First-principles data

1. Ti8C5 (R-3m, #166): r2SCAN meta-GGA D_calc 4.58 g/cc, energy relative to competing phases 21 meV atom⁻¹, cohesive energy 6.65 eV per atom, D(E_F) 0.34 per eV per atom
2. Ca2VO4 (Pbam, #55): spin-polarised G0W0 from HSE06 (with r2SCAN+U's spin-orbit coupling added) splitting between majority- and minority-spin CBMs (HSE06-based G0W0, SOC included) 0.51 eV, fundamental gap from one-shot GW on top of HSE06 including spin–orbit effects 3.72 eV, offset of the lowest unoccupied d level above the conduction band edge from HSE06-based G₀W₀ including spin-orbit coupling 0.00 eV
3. In3Se (R-3m, #166): the RPA on the bulk modulus (on r2SCAN's orbitals) RPA bulk modulus 39.3 GPa
4. Fe3CoAl4 (P4/mmm): r2SCAN meta-GGA G-modulus 99 GPa, elastic modulus 243 GPa
5. NiMnIn2O6 (P21/c, #14), (11-3) surface: r2SCAN+U surface energy per unit area 1.5 J/m^2
6. NaPd5Si2 (I4/mmm, #139), (001) surface: r2SCAN meta-GGA surface energy per unit area 1.0 J/m^2
7. beta-ZrNBr: r2SCAN+rVV10 G-modulus 26 GPa, elastic modulus 67 GPa
8. Zr5Bi (P21/m, #11), non-spin-polarized: r2SCAN meta-GGA E_f -0.2 eV per atom
9. Zn2Si2AsP3 (C2), (11-1) surface: r2SCAN meta-GGA surface energy per unit area 0.9 J/m^2
10. half-Heusler TiNiSn (F-43m, #216): r2SCAN meta-GGA G-modulus 77 GPa, elastic modulus 194 GPa [observed: shear modulus 67.5 GPa (half-Heusler, isotropic polycrystal, printed as c44, RUS), Young's modulus 171.6 GPa (half-Heusler, polycrystal, hot-pressed, RUS)]
11. LaIrSn (P-62m, #189): r2SCAN meta-GGA E_f -0.9 eV per atom
12. Sr3Sc4O9 (R32, #155): HSE06 hybrid DFT theoretical minimum direct band gap 5.13 eV
13. SmMn2Ge2 (I4/mmm, #139): r2SCAN meta-GGA (remark: 4f moments left out) largest atomic magnetic moment 3.59 Bohr magnetons, J_s 0.00 T, spin polarization ratio at the Fermi energy (absolute value) 0.00 %, lowest energy among non-FM spin configurations, referenced to FM -68 meV per magnetic atom [observed: net moment 0.74 μB/atom (roughly, at 2 K, by vibrating-sample magnetometry, on a single crystal)]
14. Sc3ZnC (Pm-3m): r2SCAN meta-GGA largest atomic magnetic moment 0.15 Bohr magnetons, J_s 0.11 T, spin polarization ratio at the Fermi energy (absolute value) 52 %, lowest energy among non-FM spin configurations, referenced to FM 12 meV per magnetic atom
15. Co2CuGe2 (Pmma, #51), (010) surface: r2SCAN meta-GGA surface energy per unit area 1.5 J/m^2
16. CaY2BeO5 (Pnma, #62), (201) surface: r2SCAN meta-GGA surface energy per unit area 1.3 J/m^2
17. Cs2RbAu3As2 (R-3m, #166): r2SCAN+rVV10 bulk modulus K 24 GPa
18. BaLu2Te4 (Pnma): DFT (PBEsol) G-modulus 24 GPa, elastic modulus 60.2 GPa
19. Ca2VO3 (P-3m1, #164): DFT (HSE06) HSE06 generalized Kohn–Sham gap underlying the G₀W₀ calculation 3.12 eV
20. orthorhombic ZnSnN2 (Pna21, #33): a photovoltaic cell's simulation (drift-diffusion, with HSE06's gap and AMSET on r2SCAN's bands) PV cell efficiency (lamp illumination) 17.9 %, fill factor under lamp illumination 72 %, short-circuit current density J_sc normalized to lamp irradiance 459 mA/W, V_oc under lamp light 0.54 V
21. VMo2O6 (P42/mnm, #136): HSE06 hybrid DFT theoretical minimum direct band gap 0.80 eV, D_calc 5.87 g/cc
22. MnV2O5 (Cmcm, #63): r2SCAN+U G-modulus 65 GPa, elastic modulus 173 GPa
23. Ag2CdSiTe4 (I-42m, #121): derived from DFT (r2SCAN) E_g (r2SCAN starting point of G0W0) 0.67 eV
24. MnFe2O4 (Imma, #74): spin-polarised G0W0 from HSE06 energy of the lowest unoccupied d state relative to the CBM (G0W0 on HSE06) 0.00 eV